CoCd2 (Fddd) by DFT-PBEsol -> net spin moment 0.36 Bohr magnetons per atom
sphalerite (ZnS) by GW (G₀W₀@PBE) -> calculated minimum direct energy gap 3.103 eV [lab value: band gap 3.6 eV (sphalerite, at Γ)]
rock-salt SrSe (Fm-3m), +1.2% uniaxial strain along [001] by DFT-PBEsol (remark: without LO-TO splitting) -> highest phonon wavenumber at q = 0 (without LO–TO splitting) 139 cm-1 [lab value: unstrained SrSe (Fm-3m): zone-centre TO phonon 141 cm⁻¹]
MoFe2Al (I4/mmm), -3% biaxial strain in the (001) plane by DFT-PBE -> density of states within about 0.4 eV of the Fermi energy 0.770 states/eV per atom, largest local spin magnetic moment μ_spin 1.042 μB, strain energy 25.14 meV/atom, average in-plane stress (σ_xx + σ_yy)/2 (tensile > 0) -9.497 GPa
LiCrOF3 (P21) by DFT (r2SCAN) -> net spin moment 0.33 Bohr magnetons per atom
RuCoSi4 (R-3m), at 20 GPa by DFT (r2SCAN) -> cell length a 3.608 Å, unit cell dimension c 20.00 Å, theoretical density 6.018 g cm⁻³, avg. NN distance r_NN 2.239 Å, minimum first-shell distance around Co 2.189 Å, d_max from Co to its first coordination shell 2.245 Å
ZrTi3O8 (P2/m), -1% biaxial strain in the (010) plane by DFT-PBEsol -> V/N 10.8 Å³ per atom
W2MoO9 (Cmmm), +1% uniaxial strain along [010] by DFT-PBEsol -> d_max from O to its first coordination shell 1.917 Å, average lateral strain -0.127 %
NbTe2, isolated sheet by revPBE -> vacuum work function 4.39 eV
B2 MgAu (Pm-3m), at 5 GPa by DFT-PBEsol -> density of states within about 0.2 eV of the Fermi energy 0.272 states/eV per atom, average electron speed at the Fermi level 13.54 10⁵ m/s, melting point 1727 K [lab value: MgAu (Pm-3m) at ambient pressure: melting point 1160 °C (thermal analysis)]
NiSi (Pmmn) by DFT (LDA) -> V/N 11.0 Å³ per atom [lab value: NiSi (Pnma): volume 12.10 Å³/atom (diffraction)]
Ba2AlTaO6 (Fm-3m) by DFT-PBE -> ΔE_f -2.96 eV/atom
Li4CTe6O (P-62m) by MACE-MPA-0 (machine-learned potential) (remark: without LO-TO splitting) -> highest phonon wavenumber at q = 0 (without LO–TO splitting) 452 cm-1
WReS3Te, isolated sheet by DFT (r2SCAN) (remark: doubtful) -> vacuum work function 4.32 eV
MgCd (Pm-3m) by DFT-PBEsol -> density of states within about 0.2 eV of the Fermi energy 0.339 states/eV per atom, average electron speed at the Fermi level 12.45 10⁵ m/s
PdSi (F-43m), at 12 GPa by PET-OMat-S (machine-learned potential) -> V/N 18.3 Å³ per atom [lab value: PdSi (Pnma) at ambient pressure: volume 14.65 Å³/atom (diffraction)]
hexagonal close-packed Na by RPBE+D3 -> V/N 38.2 Å³ per atom [lab value: volume 37.81 Å³/atom (5 K, diffraction)]
ZrTiSe4 (P-4m2) by DFT-PBE -> ΔE_f -0.98 eV/atom
TiV2NbO8 (Pm) by PET-OMat-S (machine-learned potential) (remark: doubtful: it relaxed to a cell whose proportions differ from the given one's by over 8%) -> bulk modulus K 98 GPa
Ta2VTiSi4 (Pmm2), +2.25% shear strain between [010] and [001] by SCAN -> density of states within about 0.2 eV of the Fermi energy 0.425 states/eV per atom
In4TeSeS2, isolated sheet, +1% uniaxial strain in its plane, at right angles to a shortest lattice vector by DFT (r2SCAN) -> directional harmonic mean hole mass ⟨1/m_h*⟩⁻¹ 0.288 m0, strain energy 0.553 meV/atom, in-plane uniaxial stress (+ tensile, − compressive) 0.526 N/m
Na6AsPSe8 (P-4), +0.75% biaxial strain in the (001) plane by MACE-MPA-0 (machine-learned potential) (remark: doubtful) -> strain energy 0.346 meV/atom, average in-plane stress (σ_xx + σ_yy)/2 (tensile > 0) 0.286 GPa
ScAlGa2N4 (R3m) by MACE-MPA-0 (machine-learned potential) -> C44 101.4 GPa, ν_H 0.273, speed of sound (longitudinal, polycrystalline) 8.129 km s⁻¹, transverse elastic wave velocity in the polycrystal 4.544 km s⁻¹, Debye temperature derived from elastic moduli 703.1 K
TiGeSiO6 (P2), -1% uniaxial strain along [010] by DFT-PBEsol -> V/N 16.7 Å³ per atom
CdHgZn2S4 (P3m1) by DFT-PBEsol -> average electron effective mass 0.10 m0
InCl (Cmcm), -2.4% uniaxial strain along [010] by HSE06@PBE -> calculated minimum direct energy gap 1.529 eV
Bi2S3, isolated sheet, +2% biaxial strain in its plane by PET-OMat-S (machine-learned potential) -> strain energy 2.251 meV/atom, mean in-plane 2D stress (positive = tensile) 0.388 N/m
FePtNi3 (I4mm), +2% biaxial strain in the (001) plane by PET-OMat-S (machine-learned potential) -> V/N 12.2 Å³ per atom
Ba2SnTiO6 (P4/mmm), +1.5% biaxial strain in the (001) plane by DFT-PBE -> lowest Γ-point phonon frequency excluding acoustic modes (imaginary reported as negative) -297.2 cm-1
CdI2-type HfSe2, -3% biaxial strain in the (0001) plane by optB88-vdW -> lowest Γ-point phonon frequency excluding acoustic modes (imaginary reported as negative) 88.37 cm-1
Mg2SnSiO6 (R3) by DFT-PBE -> average electron effective mass 0.35 m0
InBAsSb (Pmm2) by DFT (r2SCAN) -> d_max from In to its first coordination shell 2.925 Å